Computed values

When orthorhombic HfZr5GaSb2 in Amm2 (-3% biaxial strain in the (001) plane) is calculated with hybrid DFT (HSE06), the density of electronic states g(E) within roughly 0.2 eV on either side of the Fermi level is 0.259 states/eV per atom, the strain energy per atom is 28.41 meV per atom and the mean biaxial stress (tension positive) is -7.147 GPa. When tetragonal CoPtNi2 in I-4m2 is calculated with DFT (r2SCAN) (remark: doubtful), the density of electronic states g(E) within roughly 0.2 eV on either side of the Fermi level is 0.998 states/eV per atom and the ⟨vF⟩ is 2.898 10⁵ m/s. When rhombohedral ScRh4Ga3 in R-3m is calculated with DFT (LDA), the density of electronic states g(E) within roughly 0.2 eV on either side of the Fermi level is 0.289 states/eV per atom. When tetragonal Ca2MgPt4Al3 in P-4m2 is calculated with TASK, the density of electronic states g(E) within roughly 0.2 eV on either side of the Fermi level is 0.387 states/eV per atom. Experiment gives CoPt (P4/mmm) an ordered moment of 1.7 μB (for Co, on a powder). We ran PBEsol+SOC on tetragonal CoPt in P4/mmm (on the lattice of RuPt) and found that its density of electronic states g(E) within roughly 0.2 eV on either side of the Fermi level is 1.234 states/eV per atom, its maximum site-projected spin moment is 1.934 μB and its maximum absolute m_orb over all atomic sites is 0.110 μB. When tetragonal HfNb2N in P4/nmm is calculated with HSE12s+SOC (remark: doubtful: the average over energy may be far from the value at the Fermi level itself, and can even change the other way), the density of electronic states g(E) within roughly 0.2 eV on either side of the Fermi level is 0.616 states/eV per atom. We ran SCAN on orthorhombic tantalum carbide (TaC) in Cmcm (on the lattice of TaB) and found that its density of electronic states g(E) within roughly 0.2 eV on either side of the Fermi level is 0.476 states/eV per atom and its ⟨vF⟩ is 6.565 10⁵ m/s. When tetragonal Zr5MoCu2 in I4/mmm (on the lattice of Ti5MoCu2) is calculated with DFT (r2SCAN), the density of electronic states g(E) within roughly 0.2 eV on either side of the Fermi level is 0.855 states/eV per atom.